Simulation summary

* RbLuS2 (P63/mmc), on the lattice of RbScS2: SOGGA (remark: without LO-TO splitting) top zone-centre optical mode 314 cm-1
* hexagonal InCu (P6<sub>3</sub>/mmc, no. 194), P = 5 GPa: LDA (remark: without LO-TO splitting) top zone-centre optical mode 281 cm-1
* cubic Pt<sub>3</sub>Al (Fm-3m, no. 225), lattice parameters set to Cu<sub>3</sub>Al values: r2SCAN (remark: without LO-TO splitting) top zone-centre optical mode 355 cm-1
* rhombohedral HgCd<sub>3</sub>STe<sub>3</sub> (R3m, no. 160): PET-OMat-S (machine-learned potential) (remark: without LO-TO splitting) top zone-centre optical mode 248 cm-1
* hexagonal Ti<sub>2</sub>Sn (P6<sub>3</sub>/mmc, no. 194), (0001)-plane biaxial strain: +3%, cell clamped out of plane: PBEsol (remark: without LO-TO splitting) top zone-centre optical mode 284 cm-1
* InGaSe2 (P3m1): BEEF-vdW (remark: without LO-TO splitting) top zone-centre optical mode 254 cm-1
* tetragonal PdNi<sub>2</sub>Al (P4/mmm, no. 123), -1.5% [001] uniaxial strain: PBEsol (remark: without LO-TO splitting) top zone-centre optical mode 309 cm-1
* HfTaW2Mo4 (P4/mmm): PET-MAD-S 1.6 (machine-learned potential) (remark: without LO-TO splitting) top zone-centre optical mode 243 cm-1
* rhombohedral Nb<sub>2</sub>Ru<sub>3</sub>Co (R-3m, no. 166): HSE03 (remark: without LO-TO splitting) top zone-centre optical mode 307 cm-1
* tetragonal Ag$_2$BeSiTe$_4$ (I$\bar{4}$, #82): PBEsol (remark: without LO-TO splitting) top zone-centre optical mode 445 cm-1
* orthorhombic MnFe<sub>2</sub>Si<sub>3</sub> (Cmmm, no. 65): PET-OMat-S (machine-learned potential) (remark: without LO-TO splitting) top zone-centre optical mode 444 cm-1
* TaPtAl (F-43m): r2SCAN (remark: without LO-TO splitting) top zone-centre optical mode 290 cm-1
* tetragonal Ca<sub>4</sub>La<sub>2</sub>AlInO<sub>2</sub> (I4/mmm, no. 139): r2SCAN (remark: without LO-TO splitting) top zone-centre optical mode 323 cm-1
* tetragonal Ba<sub>5</sub>Bi<sub>2</sub>OTe (P4/mmm, no. 123): HSE06 (remark: without LO-TO splitting) top zone-centre optical mode 205 cm-1
* hexagonal CaSi<sub>2</sub> (P6/mmm, no. 191), lattice parameters set to BaSi<sub>2</sub> values: r2SCAN (remark: without LO-TO splitting) top zone-centre optical mode 428 cm-1; vs lab value: unstrained CaSi2 (layered Zintl phase, R-3m): highest zone-centre phonon 415 cm⁻¹ (powder, Raman spectroscopy)
* tetragonal YNbO4 (I41/a): PBEsol (remark: without LO-TO splitting) top zone-centre optical mode 785 cm-1; vs lab value: YNbO4 (M fergusonite (monoclinic), C2/c): highest zone-centre phonon 832 cm⁻¹ (Raman-active modes only, Raman spectroscopy)